At the PBEsol level, B2NP(11-20) (R3m, #160) (film 7.2 angstroms in thickness) shows an E_surf of 0.73 J m-2.

At the PBE level, zinc blende GaN (F-43m, #216) shows an atomic volume of 11.9 Å^3/atom. In the lab, GaN (P63mc) shows a volume of 11.52 Å³/atom (diffraction).

At the r2SCAN level, the (010) surface of BaAg2SnS4 (I222) (7.1 Å film) shows an ionization energy of 5.93 eV.

At the PBEsol level, Ba2Sr2HfNbTi2O12 (P-4m2, #115) (remark: doubtful: the cell and its end members may not have kept one structure) shows an excess enthalpy over a mechanical mixture of P4/nmm BaSrHfTiO6 and P4/nmm BaSrNbTiO6 of 1.166 meV atom⁻¹.

At the PBEsol level, TiNiAl4 (Amm2) shows a formation energy of -0.38 eV atom⁻¹.

At the r²SCAN+rVV10 level, Te substituting for S (site 2 of 5) in Sn3S5Se (P3m1) (1 in 20) shows a calculated largest energy gap near the Fermi level of 1.050 eV and a calculated energy gap between occupied and unoccupied states of 1.050 eV.

At the PBE+D3(BJ) level, a 2D slab of ordered Sb2S1.5Te1.5 (Cm, #8) (thickness of 2 layers) shows a me* of 0.14 m_0.

According to PBE0, a Cs_Ba center in cubic BaF2 (Cs doping level: 25%) has a calculated largest energy gap near the Fermi level of 7.806 eV, a calculated energy gap between occupied and unoccupied states of 0.000 eV, a total spin moment ms of the cell of 1 μ_B and a maximum atom-resolved spin moment of 0.120 μ_B. In the lab, undoped BaF2 (Fm-3m) shows a band gap of 10.5 eV.

At the LDA level, ZrN (P6_3/mmc, #194) shows a DOS near EF (about ±0.4 eV) of 0.379 states/eV per atom.

According to EAM (force field), FeTi (Pm-3m, #221) has a longitudinal sound velocity vl (polycrystalline) of 5.929 km s⁻¹, a vt (polycrystal) of 3.014 km s⁻¹ and a θD from elastic constants of 416.6 K. Experiment gives it a Debye temperature of 529 K (CsCl type, Mossbauer lattice temperature from 78-295 K slope, bare Fe atom mass assumed, 57Fe Mossbauer recoil-free fraction).

According to PET-OMat-S (machine-learned potential), CuPt (P4/mmm) has an atomic volume of 13.8 Å^3/atom.

According to r2SCAN, a film, in (001) orientation, of Ag (~12 Å thick, outermost Ag replaced by Pt) has a calculated bandgap of 0.00 eV.

According to PET-MAD-S 1.6 (machine-learned potential), WMoSi4 (C2/m) has a Hill shear modulus of 177.2 GPa and a polycrystalline Young's modulus (Hill) of 408.7 GPa.

At the PBE level, ordered BaHf0.5Zr0.5O3 (P4/mmm, #123) shows an a-axis length of 5.966 Å, a lattice parameter c of 4.218 Å, a calculated density of 7.082 g/cm³, an average nearest-neighbor distance of 2.278 Å and an average bond length from Ba to its 12 closest atoms of 2.983 Å.

According to revPBE, the (11-20) surface of layered LiMoO2 (R-3m) (5.5 Å film) has an E_vac − E_CBM of 2.96 eV.

According to PBE, a Zr_Y center (site 1 of 2) in YGaAlN3 (Cm, #8) (Zr doping level: 25%) has an a-axis length of 5.831 Å, a lattice constant b of 10.29 Å, a lattice parameter c of 5.165 Å, a doped-site bond distance d_avg, averaged over the 4 nearest neighbours of 2.172 Å and a relative change in volume per atom of -1.337 %.